DFT results

Task: estimate the PET-OMat-S (machine-learned potential) result for InGa3AlN5 (space group R3m) (-0.8% biaxial strain in the (0001) plane).
Answer: mean atomic volume 12.2 Å³ per atom

Q: What does MS-PBEl give for SrNiSi (space group P4/nmm, tetragonal) (+1% biaxial strain in the (001) plane)?
A: The average DOS within approximately ±0.2 eV of the Fermi level is 0.631 states/eV per atom, the elastic strain energy is 1.659 meV/atom and the average in-plane stress (σxx + σyy)/2 (tensile > 0) is 0.922 GPa.

Q: What does DD-RSH-CAM+SOC give for FrAu3S2 (space group P-3m1, trigonal) (on the lattice of FrAg3S2)?
A: The calculated band gap is 2.95 eV.

Q: What does GLLB-SC give for ScAlN2 (space group R3m) (at 4 GPa) (remark: doubtful)?
A: The average electron effective mass is 1.76 m_e.

Q: What does SOGGA give for HfMo5Ga2 (space group P-4m2, tetragonal) (on the lattice of HfCr5Ga2) (remark: doubtful)?
A: The average DOS within approximately ±0.2 eV of the Fermi level is 0.486 states/eV per atom.

Task: estimate the BLYP result for ordered Mg0.75Cd0.125Zn0.125 (space group I4/mmm, tetragonal).
Answer: E_f -0.05 eV/atom

Task: estimate the DFT-r2SCAN result for YTi3 (space group Cmcm).
Answer: intrinsic resistivity at 300 K 90.7 μΩ-cm

Q: What does DD-RSH-CAM give for RbK2P (space group Fm-3m, cubic)?
A: The calculated band gap is 1.80 eV.

Task: estimate the DFT-PBEsol result for TiSiO4 (titanium orthosilicate) (space group Cmmm, orthorhombic) (+1.5% shear strain between [010] and [001]).
Answer: calculated band gap 1.04 eV

Task: estimate the PET-OMat-S (machine-learned potential) result for MoCo (space group P4/mmm) (+2% biaxial strain in the (001) plane).
Answer: elastic strain energy 12.81 meV/atom and average in-plane stress (σxx + σyy)/2 (tensile > 0) 7.655 GPa

Q: What does DFT-HSE06 give for TaMnIrAl (space group F-43m)?
A: The calculated Eg^dir is 1.488 eV.

Q: What does DFT-r2SCAN give for Cs2CaH4 (space group I4/mmm)?
A: The lowest zone-center optical phonon frequency (negative if imaginary) is 49.44 cm⁻¹, the average ε∞ is 3.022, the orientationally averaged refractive index in the long-wavelength limit is 1.738 and the birefringence Δn (ne − no) is -0.014.

Task: estimate the RPA@PBEsol result for oP10-chromium tetraboride (remark: doubtful: it includes the strain energy of another functional's geometry).
Answer: E_f -0.27 eV/atom

Q: What does AM05 give for Pb2HgZnS4 (space group P3m1, trigonal) (remark: without LO-TO splitting)?
A: The highest optical phonon frequency at Γ is 302 cm⁻¹.

Task: estimate the DFT-r2SCAN result for MgY2ScC (space group P4/mmm, tetragonal).
Answer: E_f -0.38 eV/atom

Q: What does DFT-PBEsol give for WVTiC3 (space group P-6, hexagonal)?
A: The lowest zone-center optical phonon frequency (negative if imaginary) is 145.6 cm⁻¹.

Q: What does TM give for Pt2Si (space group Fm-3m)?
A: The E_f is -0.69 eV/atom.
Measurements on Pt2Si (I4/mmm) find a formation enthalpy of -190 kJ/mol (298.15 K, calorimetry).

Q: What does PET-OMAD-S (machine-learned potential) give for Ba2AuO2F (space group R-3m, rhombohedral) (remark: without LO-TO splitting)?
A: The highest optical phonon frequency at Γ is 580 cm⁻¹.

Q: What does DFT-r2SCAN give for delafossite ScCuO2 (space group R-3m, rhombohedral) (-1.6% uniaxial strain along [1-100])?
A: The mean atomic volume is 12.6 Å³ per atom.
In experiments on unstrained ScCuO2 (R-3m), the volume is 12.75 Å³/atom (diffraction).

Q: What does PET-OMat-S (machine-learned potential) give for VGeAs (space group I4mm, tetragonal) (on the lattice of NbGeAs) (remark: without LO-TO splitting)?
A: The highest optical phonon frequency at Γ is 217 cm⁻¹.

Q: What does MACE-MPA-0 (machine-learned potential) give for W8Al3C (space group P422, tetragonal)?
A: The incompressibility is 326 GPa.

Task: estimate the rev-vdW-DF2 result for Cs2CaZn2Se3S (space group Cm, monoclinic) (remark: doubtful: it includes the strain energy of another functional's geometry).
Answer: E_f -1.24 eV/atom

Task: estimate the vdW-DF3-opt1 result for Ta5Mo3 (space group P4/mmm, tetragonal).
Answer: mean atomic volume 16.7 Å³ per atom

Task: estimate the DFT-r2SCAN result for Li2Ba2SbAs (space group P-6m2, hexagonal).
Answer: E_f -1.16 eV/atom